DFT results

Within PBEsol, pilsenite (Bi₄Te₃) (R3̄m, #166) is found to have a volume of 33.7 Å³/atom. In the lab, it shows a volume of 34.22 Å³/atom (diffraction).

φ-AgIn₂ (-0.8% biaxial strain in the (001) plane) was studied in LDA, where its volume equals 21.0 Å³/atom. Experiment gives unstrained AgIn2 (I4/mcm) a volume of 22.17 Å³/atom (diffraction).

Within MACE-MPA-0 (machine-learned potential), Hf2 O8 Ti1 Zr1 (P4̄2m, #111) (-1% uniaxial strain along [110]) is found to have a volume of 11.0 Å³/atom.

Within MACE-MPA-0 (machine-learned potential), Nb3TiO8 (P2/m) (-1.5% uniaxial strain along [001]) is found to have a volume of 11.8 Å³/atom.

Within r2SCAN, zirconium monocarbide (P6̄m2, #187) is found to have a volume of 13.6 Å³/atom. In experiments on ZrC (Fm-3m), the volume is 12.98 Å³/atom (298 K, diffraction).

Hf1 N2 Nb1 (P6̄m2, #187) was studied in LDA, where its volume equals 10.8 Å³/atom.

Within Stillinger-Weber (force field), Cd2 S3 Se1 Zn2 (P3m1, #156) (-1.5% biaxial strain in the (0001) plane) is found to have a volume of 22.3 Å³/atom.

Within PBEsol, inverse spinel Mg2SnO4 (Imma) is found to have a volume of 11.6 Å³/atom.

Within LAK, diamond-cubic germanium (Fd3̄m, #227) is found to have a volume of 24.3 Å³/atom. Experiment gives Ge (Fd-3m) a volume of 22.63 Å³/atom (298 K, diffraction).

Within SevenNet-0 (machine-learned potential), Ge2 Ni1 Pd1 Pt2 Si2 (Pm, #6) is found to have a volume of 15.3 Å³/atom.

Within SevenNet-0 (machine-learned potential), cubic perovskite strontium titanium oxide (+1.2% uniaxial strain along [111]) is found to have a volume of 12.3 Å³/atom. As measured, unstrained SrTiO3 (Pm-3m) has a volume of 11.91 Å³/atom (diffraction).

Within PBE+D3(BJ), alpha-V2O5 (Pmmn) is found to have a volume of 12.9 Å³/atom. In experiments on it, the volume is 12.80 Å³/atom (292 K, diffraction).

Within GFN1-xTB (tight binding), zinc-blende gallium(III) phosphide (F4̄3m, #216) is found to have a volume of 22.5 Å³/atom. Experiment gives GaP (F-43m) a volume of 20.24 Å³/atom (diffraction).

Nb1 O4 S2 Sr2 Zr1 (I4/m, #87) was studied in LDA, where its volume equals 15.9 Å³/atom.

Nb1 Se8 Ta1 W2 (P6̄m2, #187) was studied in GFN1-xTB (tight binding), where its volume equals 18.4 Å³/atom.

AgInPCl (P3m1) (+1.5% biaxial strain in the (10-10) plane) was studied in revPBE, where its volume equals 29.1 Å³/atom.

Within r2SCAN+rVV10, C2 Ru1 Ta1 (P6̄m2, #187) (at 3 GPa) is found to have a volume of 10.4 Å³/atom.

As1 In3 N1 P1 (P3m1, #156) was studied in PBE, where its volume equals 23.8 Å³/atom.

niobium monophosphide (P6₃/mmc, #194) (started as NiAs type) was studied in PET-OMAD-S (machine-learned potential), where its volume equals 15.6 Å³/atom.

Hf1 O12 Pb4 Sn2 Zr1 (Amm2, #38) (-0.5% biaxial strain in the (100) plane) was studied in PBEsol, where its volume equals 13.9 Å³/atom.

Within AM05, Al3 As2 Sb1 (I4̄m2, #119) is found to have a volume of 25.0 Å³/atom.

ordered Hg₀.₅Zn₀.₅S (R3m, #160) was studied in PET-OMat-S (machine-learned potential), where its volume equals 23.4 Å³/atom.

Fe1 Mn1 Ni3 Pd3 (Pmm2, #25) was studied in PET-OMat-S (machine-learned potential), where its volume equals 13.1 Å³/atom.

Mg3SSe2 (P3m1) was studied in SevenNet-0 (machine-learned potential), where its volume equals 25.7 Å³/atom.

Cd1 Cs1 Se3 Y1 (Cmcm, #63) (-1% biaxial strain in the (010) plane) was studied in AM05, where its volume equals 31.3 Å³/atom. In the lab, unstrained Cd1 Cs1 Se3 Y1 (Cmcm) shows a volume of 30.91 Å³/atom (153 K, diffraction).

Within PBEsol, Co6 Pd1 (C2/m, #12) (-1% biaxial strain in the (100) plane) is found to have a volume of 11.0 Å³/atom.

ordered Si₀.₅Ge₀.₁₂₅Sn₀.₃₇₅ (P2, #3) (-3% biaxial strain in the (001) plane) was studied in MACE-MPA-0 (machine-learned potential), where its volume equals 25.3 Å³/atom.

rutile tungsten(IV) oxide (P4₂/mnm, #136) was studied in PBEsol, where its volume equals 11.0 Å³/atom. Experiment gives WO2 (P21/c) a volume of 11.09 Å³/atom (diffraction).

Within PBEsol, AlGa2N3 (Cc) is found to have a volume of 11.1 Å³/atom.

Pb3ZrTi2O9 (P4mm) was studied in PBEsol, where its volume equals 13.1 Å³/atom.

Within GFN1-xTB (tight binding), ordered Hf₀.₂₅Ti₀.₇₅O₂ (Cm, #8) is found to have a volume of 11.2 Å³/atom.

Within MACE-MPA-0 (machine-learned potential), Co1 Mn1 Se2 Zr2 (R3m, #160) (-2% biaxial strain in the (0001) plane) is found to have a volume of 16.9 Å³/atom.